Calculations on TaMnNi5Rh (space group Pmmm) (ε_[010] = -1.6%, uniaxial) with MS1 yield a volume per atom of 12 Å^3/atom.
With DFT-r2SCAN, we obtain for VWB4 (space group Pmmm) (ε_[100] = +1%, uniaxial) a volume per atom of 8 Å^3/atom.
Calculations on TiAl2 (space group Cmmm) with EAM (force field) yield a volume per atom of 17 Å^3/atom. As measured, TiAl2 (Cmmm) has a volume of 16.09 Å³/atom (diffraction).
With DFT-HSE06, we obtain for Pt2Ni2CuRu3 (space group I4mm) a volume per atom of 13 Å^3/atom.
Calculations on Cd3Mg3S2Te4 (space group Pm) with PET-OMat-S+D3(BJ) (machine-learned potential) yield a volume per atom of 30 Å^3/atom.
Calculations on SrAgZn (space group P-62m) with PET-MAD-S 1.6 (machine-learned potential) yield a volume per atom of 25 Å^3/atom.
With Stillinger-Weber (force field), we obtain for Cd2STe (space group R3m) (ordered R3m structure with 38% unlike-atom pairs) a volume per atom of 29 Å^3/atom.
With PET-OMAD-S (machine-learned potential), we obtain for Ca2AuCu4As3 (space group P-4m2) a volume per atom of 17 Å^3/atom.
With DFT-r2SCAN, we obtain for Hf8Zn (space group I4/mmm) (at 2 GPa) a volume per atom of 21 Å^3/atom.
With DFT-PBEsol, we obtain for WC (tungsten carbide) (space group Fm-3m) a volume per atom of 10 Å^3/atom. When WC (P-6m2) is measured, the volume is 10.38 Å³/atom (300 K, diffraction).
With DFT-HSE06, we obtain for In3GaAl4SbAs7 (space group Pm) (biaxial ε_∥ = +3.6%, (100) plane) a volume per atom of 27 Å^3/atom.
Calculations on NiAs-type beryllium selenide (pressure: 6 GPa) with DFT-HSE06 yield a volume per atom of 14 Å^3/atom.
Calculations on TeSe3O (space group P1) (+1.5% biaxial strain in the (001) plane) with DFT-PBEsol yield a volume per atom of 24 Å^3/atom.
Calculations on SiBi4Te7 (space group P-3m1) with GFN1-xTB (tight binding) yield a volume per atom of 29 Å^3/atom.
With optPBE-vdW, we obtain for Na2ScTiSe4 (space group P2/m) a volume per atom of 23 Å^3/atom.
Calculations on CrPd5Te (space group P4/mmm) with DFT-r2SCAN yield a volume per atom of 17 Å^3/atom.